{"compound": "trigonal W2MoS4Se2", "space_group": "P3m1", "method": "PET-OMat-S+D3(BJ) (machine-learned potential)", "volume [Å³/atom]": 18.3}
{"compound": "trigonal Ge2SbAsTe5", "space_group": "P3m1", "method": "SCAN", "remark": "doubtful: the k-points may have missed a band edge, or a crossing of bands", "calculated band gap [eV]": 0.17}
{"compound": "trigonal barium strontium titanium oxide (BaSr2Ti3O9)", "space_group": "P-3m1", "method": "DFT (PBE)", "remark": "doubtful: it includes the strain energy of another functional's geometry", "formation energy [eV/atom]": -3.14}
{"compound": "trigonal Ir-Co compound Ir3Co7", "space_group": "P3m1", "method": "r²SCAN+rVV10", "calculated band gap [eV]": 0.00}
{"compound": "Ba3SrTa2O9", "space_group": "P-3m1", "system": "-0.8% biaxial strain in the (11-20) plane", "method": "DFT (PBEsol)", "electron effective mass [m_e]": 0.67}
{"compound": "B-type yttrium sesquioxide", "method": "DFT (LDA)", "remark": "doubtful: it includes the strain energy of another functional's geometry", "formation energy [eV/atom]": -3.96, "lab value": "Y2O3 (Ia-3): formation enthalpy = -1900 kJ/mol (298 K)"}
{"compound": "cubic Ag2O", "space_group": "Pn-3m", "system": "+1.2% shear strain between [001] and [110]", "method": "DFT (r2SCAN)", "energy relative to the unstrained cell [meV/atom]": -0.013, "shear stress [GPa]": -0.012}
{"compound": "WGeSi", "space_group": "I4mm", "method": "DFT (PBE)", "formation energy [eV/atom]": -0.10}
{"compound": "cubic copper (Cu)", "space_group": "Fm-3m", "method": "DFT (PBE)", "bulk modulus [GPa]": 142, "lab value": "bulk modulus = 140 GPa (fcc)"}
{"compound": "AuCu3-type lanthanum tristannide", "method": "PBE+D3", "shear modulus (Hill average) [GPa]": 31.08, "Young's modulus (Hill average) [GPa]": 79.24, "elastic constant C11 [GPa]": 88.19, "elastic constant C12 [GPa]": 43.86, "elastic constant C44 [GPa]": 38.98, "Poisson's ratio (Hill average)": 0.275, "lab value": "Young's modulus = 64 GPa (nanoindentation), C11 = 70.5 GPa (295 K, inelastic neutron scattering), C12 = 42 GPa (295 K, inelastic neutron scattering), C44 = 33.5 GPa (295 K, inelastic neutron scattering)"}
{"compound": "1T-tantalum(IV) selenide", "system": "+2% (0001) biaxial strain, out-of-plane dimension fixed", "method": "rev-vdW-DF2", "remark": "without LO-TO splitting", "highest zone-center phonon [cm-1]": 252}
{"compound": "Bi2AuCuS4", "space_group": "Pm", "system": "+1.5% biaxial strain in the (001) plane, other dimensions held", "method": "DFT (PBEsol)", "remark": "doubtful: the gap is so narrow that the bands may be crossed or inverted", "calculated smallest direct gap [eV]": 0.121}
{"compound": "cubic ordered Si0.875Ge0.125", "space_group": "P-43m", "method": "GFN1-xTB (tight binding)", "volume [Å³/atom]": 22.3}
{"compound": "tetragonal potassium lanthanum zirconium oxide (KLaZrO4)", "space_group": "P4/nmm", "method": "MACE-MPA-0 (machine-learned potential)", "elastic constant C44 [GPa]": 35.34, "Poisson's ratio (Hill average)": 0.296, "longitudinal speed of sound in a polycrystal [km/s]": 5.496, "transverse speed of sound in a polycrystal [km/s]": 2.961, "elastic Debye temperature [K]": 386.2}
{"compound": "orthorhombic ordered Sn0.25Ge0.75Te", "space_group": "Cmmm", "method": "PET-OMAD-S (machine-learned potential)", "formation energy [eV/atom]": -0.14}
{"compound": "Sn3SiGe4", "space_group": "Cm", "system": "-0.5% biaxial strain in the (001) plane", "method": "GFN1-xTB (tight binding)", "energy relative to the unstrained cell [meV/atom]": 0.378, "mean in-plane stress, positive in tension [GPa]": -0.461}
{"compound": "monoclinic ordered Hf0.25Ti0.75O2", "space_group": "C2/m", "system": "uniaxial [001] strain of +1.5%", "method": "PET-OMat-S+D3(BJ) (machine-learned potential)", "volume [Å³/atom]": 11.0}
{"compound": "Ga2AlP3", "space_group": "P3m1", "system": "+2.4% shear strain between [11-20] and [1-100]", "method": "HSE06@PBE", "calculated smallest direct gap [eV]": 2.505}
{"compound": "rock-salt LiCl", "space_group": "Fm-3m", "method": "DFT (PBEsol)", "electron effective mass [m_e]": 0.46}
{"compound": "rock-salt TlCl", "space_group": "Fm-3m", "method": "HSE06@PBE", "calculated band gap [eV]": 2.85, "lab value": "TlCl (Pm-3m): band gap = 3.2 eV (single crystal, luminescence excitation spectra)"}
{"compound": "orthorhombic molybdenum tetraboride (MoB4)", "space_group": "Immm", "method": "PET-OMat-S (machine-learned potential)", "formation energy [eV/atom]": -0.13}
{"compound": "rock salt rubidium chloride", "system": "at 1.5 GPa", "method": "HSE06@PBE", "calculated smallest direct gap [eV]": 6.475, "lab value": "RbCl (Fm-3m) at ambient pressure: band gap = 8.5 eV"}
{"compound": "tetragonal ordered IrGe0.4Si0.6", "space_group": "P4/mmm", "method": "DFT (PBEsol)", "volume [Å³/atom]": 13.7}
{"compound": "IrCoGe", "space_group": "P63/mmc", "system": "at 6 GPa", "method": "PET-MAD-S 1.6 (machine-learned potential)", "volume [Å³/atom]": 12.4}